| compound | space group | system | method | remark | result | measured |
|---|---|---|---|---|---|---|
| SrS2 | C2/c | - | ωB97X | - | theoretical largest energy gap near the Fermi level 7.461 eV; theoretical energy of the lowest unoccupied state relative to the highest occupied state 7.461 eV | SrS2 (C2/c): band gap = 2.47 eV (nanostructure, diffuse reflectance) |
| TaNbO5 | C2 | neutral O vacancy (site 1 of 6), 28-atom cell, from the pure elements | vdW-DF | doubtful: it includes the strain energy of another functional's geometry | defect formation energy 6.52 eV | - |
| CdHgZnTe₃(112̄0) surface | P3m1 | t_film = 9.0 Å | DFT (PBEsol) | - | conduction band minimum below the vacuum level 3.96 eV | - |
| Sn₂Ge₄SeTe₅ | Pm | neutral vacant tellurium site (site 5 of 5), 48-atom supercell, referenced to the pure elements | PET-OMAD-S (machine-learned potential) | - | defect formation energy 1.54 eV | - |
| Sn₄Ge₄TeSSe₆ | Pm | - | DFT (r2SCAN) | - | volume per atom 26.4 A^3/atom | - |
| 2H-WS₂ | - | zirconium on the tungsten site, 1 out of 8 | r²SCAN+D3(BJ) | doubtful | M_tot per cell 0.312 Bohr magnetons; maximum spin magnetic moment on a single atom 0.048 Bohr magnetons | - |
| V₄Mo₃(0001) surface | R3̄m | t_film = 12.4 Å | r²SCAN+SOC | - | electronic density of states near the Fermi level (within about 0.2 eV) 0.928 states/eV per atom | - |
| YSc₂Rh₃ | P4/mmm | neutral scandium-on-yttrium antisite defect, supercell size: 24 atoms | r²SCAN+SOC | - | electronic density of states near the Fermi level (within about 0.4 eV) 0.413 states/eV per atom | - |
| Li₃BrI₂ | Imm2 | selenium on the iodine site, 1 out of 18 | hybrid DFT (HSE06) | - | a 4.346 Å; lattice parameter b 13.21 Å; c lattice constant 6.235 Å; average bond length at the dopant site (4 nearest neighbors) 2.638 Å; per-atom volume change ΔV/V_0 -0.876 % | - |
| Zr₄SnC₂Sb(112̄0) surface | P6̄m2 | t_film = 5.1 Å | hybrid DFT (HSE06) | doubtful: it includes the strain energy of another functional's geometry | surface energy σ 1.90 J m⁻² | - |
| YCuS₂(112̄0) surface | P3m1 | t_film = 7.7 Å | SevenNet-l3i5+D3(BJ) (machine-learned potential) | - | surface energy σ 0.96 J m⁻² | - |
| VRu2Ga | Fm-3m | neutral Ga-on-V antisite, 32-atom cell | SOGGA | - | electronic density of states near the Fermi level (within about 0.4 eV) 0.422 states/eV per atom | - |
| MgPb₃S₂Se₂ | R3m | - | DFT (r2SCAN) | - | hole effective mass (harmonic mean over directions) 0.183 m0 | - |
| Cu₂GaAlTe₄ | I4̄ | tin on the aluminum site, 1 out of 4 | rev-vdW-DF2 | - | theoretical energy of the lowest unoccupied state relative to the highest occupied state 0.000 eV | - |
| In3Ga3Al2P8 | P222 | Zn substituting for Al, 1 in 4 | DFT (PBEsol) | - | energy of substitution 1.28 eV | - |
| ordered PbSe₀.₅Te₀.₅ | Pmm2 | neutral tellurium self-interstitial, supercell size: 32 atoms | hybrid DFT (HSE06) | - | theoretical largest energy gap near the Fermi level 0.737 eV; theoretical energy of the lowest unoccupied state relative to the highest occupied state 0.737 eV | undoped PbSe0.5Te0.5 (alloy, Fm-3m): band gap = 0.3 eV (300 K, optical gap) |
| Sr₅Si₂Bi | I4/mcm | neutral vacant silicon site, 32-atom supercell, referenced to the pure elements | DFT (PBEsol) | doubtful: it relaxed to a cell whose proportions differ from the given one's by over 8% | defect formation energy 2.05 eV | - |
| BaV₃O₈ | P2₁/m | - | r²SCAN+D3(BJ) | - | theoretical largest energy gap near the Fermi level 1.459 eV; theoretical energy of the lowest unoccupied state relative to the highest occupied state 1.004 eV | - |
| CoTeMoO₆ | P2₁2₁2 | - | r²SCAN-L | not the ground state | maximum spin magnetic moment on a single atom 2.646 Bohr magnetons | ordered moment = 3.59 μB (for Co, 2 K, powder neutron diffraction) |
| Sb₆S₄Te₅ | C2/m | sheet, 2 monolayers | HSE06+D3 | - | ionization potential (IP) 5.50 eV | - |
| Cu2ZnSnSe2Te2 | Fmm2 | neutral Se vacancy, 32-atom cell | DFT (PBEsol) | - | electronic density of states near the Fermi level (within about 0.4 eV) 0.178 states/eV per atom | - |
| InAuZrTe3 | P-1 | - | OFR2 | - | theoretical energy of the lowest unoccupied state relative to the highest occupied state 0.000 eV | - |
| ordered Hf₀.₅Zr₀.₅O₂(110) surface | I4₁/amd | t_film = 5.3 Å | DFT (LDA) | - | ionization potential (IP) 4.37 eV | - |
| SrPdIn | Pnma | (001) surface, 4.2 Å film | DFT (PBEsol) | doubtful | electronic density of states near the Fermi level (within about 0.2 eV) 0.656 states/eV per atom | - |